{"formula": "BiAlTe3", "sg": "P21/m", "case": "(001) surface, 21.4 Å film", "xc": "HLE17", "ionization potential [eV]": 5.17}
{"formula": "Fe3PtNi4", "sg": "Cmmm", "xc": "r²SCAN", "longitudinal speed of sound in a polycrystal [km/s]": 5.652, "transverse speed of sound in a polycrystal [km/s]": 3.000, "elastic Debye temperature [K]": 439.2}
{"formula": "Hf₃Rh₂CuGaAl₂", "sg": "Amm2, #38", "xc": "PET-OMAD-S (machine-learned potential)", "volume [Å³ per atom]": 16.2}
{"formula": "Ti3Al2", "sg": "C2/m", "xc": "r²SCAN", "net moment [μB per atom]": 0.28}
{"formula": "Ca2MgRh4As3", "sg": "P-4m2", "xc": "HSEsol", "density of states within about 0.4 eV of the Fermi level [states/eV per atom]": 0.396}
{"formula": "Mn-Ga compound MnGa₄", "sg": "R3̄m, #166", "experiment": "MnGa4 (cubic PtHg4 type, Im-3m): ordered moment = 0.8 μB (for Mn, 1.5 K, neutron powder diffraction)", "xc": "optPBE-vdW", "density of states within about 0.4 eV of the Fermi level [states/eV per atom]": 0.399, "largest spin moment on one atom [μB]": 1.040}
{"formula": "Ti4VPd3", "sg": "P4/mmm", "case": "neutral Pd vacancy (site 2 of 2), 32-atom cell", "xc": "r²SCAN", "remark": "doubtful", "net spin moment of the cell [μB]": 0.000, "largest spin moment on one atom [μB]": 0.001}
{"formula": "In7GaSe7S", "sg": "Pm", "case": "neutral O interstitial, 32-atom cell", "xc": "r2SCAN+D3(BJ)", "largest shift of a host atom [Å]": 0.623}
{"formula": "W2Mo2S5Te3", "sg": "P3m1", "case": "neutral O interstitial, 48-atom cell, from the pure elements", "xc": "HSE06", "remark": "doubtful: it includes the strain energy of another functional's geometry", "defect formation energy [eV]": -0.54}
{"formula": "Mg-Rh-In compound Mg₂Rh₃In", "sg": "P4/mmm, #123", "case": "(110) facet, 8.9 Å film", "xc": "PBEsol", "surface energy [J/m²]": 1.69}
{"formula": "PbSb2O6-type CaSb₂O₆", "sg": "P3̄1m, #162", "xc": "r²SCAN", "mean electron mass [electron masses]": 0.41}
{"formula": "Ti4Ir27Rh", "sg": "Cmmm", "xc": "HSE06", "density of states within about 0.4 eV of the Fermi level [states/eV per atom]": 0.538}
{"formula": "Re₂S₃Se", "sg": "P1̄, #2", "xc": "MACE-MPA-0+D3(BJ) (machine-learned potential)", "remark": "without LO-TO splitting", "top optical phonon [cm⁻¹]": 411}
{"formula": "Au5Zn4Al", "sg": "P4/mmm", "case": "(110) surface, 4.5 Å film", "xc": "PBEsol", "density of states within about 0.2 eV of the Fermi level [states/eV per atom]": 0.349}
{"formula": "In₅P₄Sb", "sg": "I4̄, #82", "xc": "r²SCAN", "hole mass (harmonic mean over directions) [m_e]": 0.138}
{"formula": "MnCo2Sn", "sg": "Fm-3m", "case": "Bi substituting for Mn, 1 in 8", "xc": "LDA", "density of states within about 0.4 eV of the Fermi level [states/eV per atom]": 0.485, "spin polarisation near the Fermi level [%]": 23.98, "net spin moment of the cell [μB]": 38.3, "largest spin moment on one atom [μB]": 3.517}